LaYBi2 (R-3m)
functional: r2SCAN+rVV10
net spin moment: 0.0 μB/atom

Li5Sc6Zn2Al5 (P4/mmm)
functional: DFT (PBEsol)
theoretical energy band gap: 0.0 eV

BiCuOS (P4/nmm)
functional: HSE06 hybrid DFT
theoretical energy band gap: 1.4 eV
expt.: band gap 1.1 eV (tetragonal ZrCuSiAs type, powder, 300 K, UV-Vis diffuse reflectance)

MgZn2-type ThTc2
functional: linear response in PBEsol
electron-phonon interaction constant λ: 0.71

Sb2O2(SO4) (C2)
functional: r2SCAN+D4
ρ: 4.43 g/cm3
energy above the convex hull of competing phases: 18 meV/atom
expt.: Sb2O2(SO4) (phase not stated): density 4.89 g/cm³ (298 K)

Nb3N4 (P-6m2)
functional: PBEsol with the coupling to phonons
electronic specific heat coefficient γ: 12.69 mJ/(mol K²)

Rb2KNaO4 (P-6m2), temperature: 300
functional: PET-OMAD, anharmonic (SCPH), static frequency at 300 K (on a structure that the potential relaxed and DFT didn't)
static frequency of the lowest Γ-point optical phonon at 300 K from SCPH with a machine-learned potential: 22 cm-1

gamma-CuI
functional: r2SCAN+rVV10
mean sound velocity (Debye average): 1.80 km s⁻¹
maximum speed of sound in any direction: 3.62 km s⁻¹
minimum acoustic velocity v_min over all propagation directions: 1.22 km s⁻¹
acoustic impedance Z (polycrystal): 20.1 MRayl
Cahill–Watson–Pohl κL,min at T = 300 K: 0.40 W/(m K)

CaMnNiGe2 (P4/nmm)
functional: r2SCAN meta-GGA
maximum local magnetic moment: 3.66 Bohr magnetons
spontaneous magnetization: 0.00 T
Fermi-level spin polarization magnitude: 0.0 %
ferromagnetic stabilization energy relative to the lowest competing magnetic order: -193 meV per magnetic atom

ScMg6 (R-3m)
functional: anisotropic Eliashberg theory in PBEsol
superconducting transition temperature from anisotropic Eliashberg theory: 0.0 K

RbSeO2F (Pc), temperature: 300
functional: PET-OMAD, anharmonic (SCPH), at 300 K (on a structure that the potential relaxed and DFT didn't)
volume at 300 K from SCPH with a machine-learned potential: 18.88 Å3/atom

CaTl2Pb (P4mm)
functional: r2SCAN, from the optical spectrum
intraband plasma frequency: 5.99 eV

LuHSe (P-6m2)
functional: HSE06 hybrid DFT
theoretical energy band gap: 2.5 eV

SrMgBi2 (I4/mmm)
functional: r2SCAN meta-GGA
theoretical energy band gap: 0.0 eV

Li2MgGa3 (I41/amd)
functional: r2SCAN meta-GGA
enthalpy of formation: -0.2 eV per atom

Y2ZrO5 (P-1)
functional: r2SCAN meta-GGA
net spin moment: 0.0 μB/atom

CsPO3 (P21/c)
functional: HSE06, of the electrons alone, at long wavelengths
n_max − n_min: 0.006
real part of the refractive index: 1.522

YPd2Al3 (P6/mmm)
functional: r2SCAN meta-GGA
ρ(300 K): 14 μΩ-cm

CuSb2Te2I (P-3m1)
functional: r2SCAN meta-GGA
bandwidth of hyperbolic dispersion: 0.00 eV
CIE 1976 a,b chroma: 6
L*: 79
CIE a*: -6
colour coordinate b*: -2
smallest eigenvalue of the plasma frequency tensor: 0.45 eV

Pt5ZnAs (P4/mmm)
functional: r2SCAN meta-GGA
bandwidth of hyperbolic dispersion: 0.00 eV
CIE 1976 a,b chroma: 2
L*: 86
CIE a*: 0.00
colour coordinate b*: 1
smallest eigenvalue of the plasma frequency tensor: 4.27 eV

Cs2Te2S (P21)
functional: r2SCAN+rVV10
static εr: 9

Y2ZrTc (Pnma)
functional: PBEsol, Reuss's bound at 300 K
bulk modulus in the Reuss approximation at 300 K calculated with the PBEsol functional: 72.4 GPa

RbZrCl5 (C2/m)
functional: r2SCAN+rVV10
remark: without LO-TO splitting
highest Γ-point phonon frequency: 337 cm-1

BaSiS3 (P63/mmc)
functional: r2SCAN meta-GGA
net spin moment: 0.0 μB/atom